DFT results

r2SCAN+U gives trigonal W7O18(PO4)2 [P321, No. 150] (remark: without LO-TO splitting) a maximum zone-center phonon frequency (no LO-TO splitting) of 1339 cm^-1.

r2SCAN gives Fe2BeAs2 [P21/m] a K_0 of 81 GPa.

linear response in r2SCAN predicts that cubic Nb3Mo [Fm-3m, No. 225] (spin-orbit: if heavy) has a total EPC strength of 0.85. In the lab, Nb3Mo (alloy, Im-3m) shows an electron–phonon coupling constant of 0.573 (by McMillan's formula, McMillan formula).

r2SCAN predicts that MgSnP2 [P-4m2] has a K_0 of 64 GPa.

r2SCAN predicts that Y2InSbO7 [Imma] has a modulus of rigidity (G) of 95 GPa and a Young's modulus of 242 GPa.

PBEsol predicts that hexagonal BaAg4Cd [P6/mmm, No. 191] has a cell volume per atom of 24 Å³ per atom.

r2SCAN, for the best-conducting or the mean polarisation predicts that rhombohedral Li4ZrGa6Al9 [R-3m, No. 166] has a lowest plasmon energy ħω_p (highest-conductivity or averaged polarization) of 14.82 eV.

r2SCAN predicts that rhombohedral NaSn4As3 [R-3m, No. 166] has a K_0 of 41 GPa.

r2SCAN predicts that rhombohedral Mg3V2O8 [R-3m, No. 166] (temperature: 300) has a c-axis κ_lat at 300 K from first-principles Boltzmann transport (r²SCAN) of 10.29 W m-1 K-1 and a r2SCAN isotope effect P = (κ_pure − κ_nat)/κ_nat on the lattice thermal conductivity at 300 K of 0.8 %.

r2SCAN with independent particles and r2SCANh's gap gives orthorhombic CaTi2O5 [Pbam, No. 55] (gap: own, wavelength: 589, thickness: 500) a spread in the absorption edge across light polarizations of 0.41 eV, an abs. coeff. (589 nm) of 0.00 per μm, a theoretical maximum solar cell efficiency for a film 500 nm thick of 0.0 %, an ion-clamped dielectric constant within the independent-particle approximation (IPA) of 4.63 and an Abbe number of 22.2.

Meep, on r2SCAN+rVV10 predicts that triclinic As2O2S [P1, No. 1] (gap: own, wavelength: 193, period: 100, width: 30, height: 150) has a WGP extinction ratio at 193 nm of 35.3 dB and a wire-grid polarizer transmittance at 193 nm of 28 %.

r2SCAN predicts that tetragonal Ti8Si [I4/mmm, No. 139] has a formation energy per atom of -0.2 eV per atom.

r2SCAN+rVV10 predicts that orthorhombic Cu2ZnS6 [Pnnm, No. 58] has a cell volume per atom of 17 Å³ per atom.

r2SCAN predicts that the (321) surface of AgZnIn4 [I422] has a γ_surf of 0.5 J m-2.

PBEsol predicts that hexagonal Ti3S4 [P6_3/m, No. 176] has a mass density of 3.54 g/cm3, a formation energy with respect to competing phases of -20 meV/atom and a N(E_F) of 0.24 per eV per atom. In experiments on Ti3S4 (phase not stated), the density is 3.75 g/cm³.

HSE06 with independent particles predicts that rhombohedral Ba3LaSb3 [R3c, No. 161] (wavelength: 365) has an α at 365 nm based on the HSE06 electronic structure of 50.11 per μm and a HSE06 high-frequency dielectric constant in the independent-particle approximation of 10.52.

r2SCAN gives K6CaCl8 [Fm-3m] a net spin moment of 0.0 μB per atom.

r2SCAN gives orthorhombic Ti2TaB4 [Imm2, No. 44] a K_0 of 261 GPa.

r2SCAN gives trigonal Be10O7N2 [P3m1, No. 156] a modulus of rigidity (G) of 168 GPa and a Young's modulus of 403 GPa.

r2SCAN gives the (01-11) facet of trigonal Au2In3 [P-3m1, No. 164] a γ_surf of 0.5 J m-2.

r2SCAN predicts that tetragonal ScMnPt2 [P4/mmm, No. 123] has a K_0 of 164 GPa.

r2SCAN predicts that Ta6GeSb [Pm-3] has a modulus of rigidity (G) of 78 GPa and a Young's modulus of 208 GPa.

r2SCAN predicts that trigonal TaNbMo2C2N2 [P3m1, No. 156] has a ρ_ph(300 K) along the best-conducting direction (r2SCAN) of 32.76 micro-ohm cm.

r2SCAN gives KNi2In9 [P6/mmm] a cell volume per atom of 24 Å³ per atom. Experimentally, it has a volume of 23.64 Å³/atom (293 K, diffraction).

PBEsol predicts that tetragonal CaW4C4 [I4/m, No. 87] has a mass density of 12.23 g/cm3, a formation energy with respect to competing phases of 110 meV/atom and a N(E_F) of 0.45 per eV per atom.

r2SCAN+DMFT at 600 K with a fixed double counting, paramagnetic, with an assumed rate for phonons predicts that Heusler Fe2MnSi (double counting: fixed, bands: r2scan, kelvin: 600) has a dc resistivity ρ at T = 600 K (DMFT) of 193 micro-ohm cm and a paramagnetic-state thermoelectric power at 600 K from dynamical mean-field theory of -29 μV/K.

r2SCAN+U predicts that tetragonal In2Mo2O7 [I-4, No. 82] has a formation energy per atom of -1.9 eV per atom.

Boltzmann equation in PET-MAD, on a structure that the potential relaxed and DFT didn't gives cubic antiperovskite K3OI (temperature: 300) an average κ_L at 300 K (MLIP, BTE) of 0.90 W m-1 K-1, a largest principal value of the lattice thermal conductivity tensor at 300 K (machine learning interatomic potential, phonon BTE) of 0.90 W m-1 K-1, a lowest directional lattice thermal conductivity at 300 K from the Boltzmann transport equation with a machine-learning interatomic potential of 0.90 W m-1 K-1, an anisotropy factor κ_lat(max)/κ_lat(min) at T = 300 K from the BTE with MLIP force constants of 1.00, an isotopically pure mean κ_L at 300 K (MLIP, BTE) of 0.90 W m-1 K-1 and an average phonon linewidth as a percentage of frequency at 300 K from a BTE calculation with a machine learning potential (MLP) of 6.20 %.

r2SCAN+U predicts that the (311) surface of Ni2SiO4 [Fd-3m] has a γ_surf of 2.0 J m-2.

PBEsol predicts that monoclinic Mg2HfZr3N6 [C2, No. 5] has a cell volume per atom of 11 Å³ per atom.

r2SCAN gives rhombohedral Ta3SiO6 [R-3m, No. 166] a net spin moment of 0.0 μB per atom.

r2SCAN predicts that monoclinic ZnBe4O5 [P2_1, No. 4] has a net spin moment of 0.0 μB per atom.